First-principles data

In experiments on C7H4BrNO (P21) at ambient pressure, the volume is 11.71 Å³/atom (100 K, diffraction). We ran r²SCAN+D3(BJ)-ATM on C7H4BrNO [P21] (at 4 GPa) and found that its average volume per atom is 9.6 Å3/atom. We ran r2SCAN on Pb2In2O5 [Immm] and found that its average volume per atom is 24.6 Å3/atom.